Computed values

GeMg2O6Si (space group R3), -3.6% biaxial strain in the (0001) plane; rigid-ion Morse (force field); volume 9.1 Å³ per atom
In2SeTe, 2D form; HSE06@PBE; computed band gap 1.81 eV
AlSb (space group F-43m), -1% uniaxial strain along [111]; PBE; lowest optical phonon at the zone centre (negative if imaginary) 305.9 cm⁻¹
SnCl4 (space group P2/c); PBE+D3(BJ); computed band gap 2.33 eV
AlAs4In3 (space group Cm), -2% uniaxial strain along [100]; PBE; lattice constant a 13.92 Å; lattice constant b 4.298 Å; lattice constant c 7.460 Å; density 5.064 g/cm³; mean distance to the nearest neighbour 2.564 Å; shortest distance from In to its first shell of neighbours 2.635 Å
In2O8PV (space group Amm2); PBEsol (remark: doubtful); hole mass (harmonic mean over directions) 1.684 m_e
brezinaite (Cr3S4) (space group C2/m); HSE06 (remark: not the ground state); computed band gap 0.00 eV
AsGaIn3PSb2 (space group Pmm2), -2% uniaxial strain along [001]; PBEsol; lattice constant a 4.362 Å; lattice constant b 8.787 Å; lattice constant c 6.035 Å; density 5.481 g/cm³; mean distance to the nearest neighbour 2.574 Å; shortest distance from Ga to its first shell of neighbours 2.537 Å
SiTaTi (space group P3212); PBEsol; volume 15.6 Å³ per atom
Se4Ti3 (space group C2/m); vdW-DF-cx; density of states within about 0.2 eV of the Fermi level 0.919 states/eV per atom; spin polarisation near the Fermi level 33.79 %; largest spin moment on one atom 0.743 μB
La3Rh2 (space group R-3); SCAN (remark: doubtful: it includes the strain energy of another functional's geometry); energy of formation -0.73 eV per atom
Au3Mn2Ni3 (space group P-4m2); LDA (remark: doubtful); density of states within about 0.2 eV of the Fermi level 0.254 states/eV per atom; spin polarisation near the Fermi level 38.68 %
Mg2N4SiSn (space group I-4); PET-OMat-S+D3(BJ) (machine-learned potential); shear modulus (Hill average) 76.62 GPa; Young's modulus (Hill average) 196.3 GPa; elastic constant C11 227.7 GPa; elastic constant C12 100.6 GPa; elastic constant C13 126.9 GPa; elastic constant C33 180.3 GPa
delafossite AlCuO2 (space group R-3m), +1.6% biaxial strain in the (0001) plane, other dimensions held; PBEsol (remark: without LO-TO splitting); top optical phonon 734 cm⁻¹ [experimental value: unstrained AlCuO2 (delafossite, R-3m): highest zone-centre phonon = 767 cm⁻¹ (powder, Raman spectroscopy)]
Mo2S3Se (space group P3m1), -3% uniaxial strain along [0001], other dimensions held; PBE+D3(BJ); mean distance to the nearest neighbour 2.417 Å; shortest distance from Mo to its first shell of neighbours 2.392 Å; longest distance from Mo to its first shell of neighbours 2.514 Å
GeSi3 (space group R3m), +1.2% uniaxial strain along [0001]; PET-OMat-S (machine-learned potential); volume 21.3 Å³ per atom